crystal  space group  case  method  result  experimental value
α-silver gallate  No. 166  -  vdW-DF2  bulk modulus B0 118 GPa  bulk modulus = 172 GPa (delafossite, powder, high-pressure X-ray diffraction)
Mg7Si4O14(OH)2  No. 5  -  B3LYP  E_f -2.84 eV/atom  -
Ca2MgSi2O7  P-421m  -  r2SCAN+D3  lattice parameter a 7.790 Å; lattice parameter c 4.961 Å  a = 7.839, c = 5.008 Å (348 K, diffraction)
BaSO4  Pnma  -  rev-vdW-DF2  polycrystalline shear modulus G 20.2 GPa; orientation-averaged Young's modulus 54.2 GPa; effective isotropic Poisson ratio 0.344; C11 95.7 GPa; C12 52.3 GPa; C13 34.2 GPa  shear modulus = 23.2 GPa (barite, single crystal, 298 K, isotropic average), Young's modulus = 57.8 GPa (barite, polycrystal, natural massive barite), Poisson's ratio = 0.31 (barite, isotropic polycrystal average)
cubic trivanadium silicide  -  -  LAK  spin moment per V atom 0.70 μB  -
Ba3Cr2O8 (barium chromate(V))  No. 166  -  r2SCAN+U  spin moment per Cr atom 0.77 μB  -
RbInS2  No. 15  structure from r2SCAN with the rVV10 vdW correction  G0W0@PBE  theoretical Eg 3.67 eV  -
skutterudite rhodium triarsenide  -  -  PBE  lattice parameter a 8.565 Å  a = 8.443 Å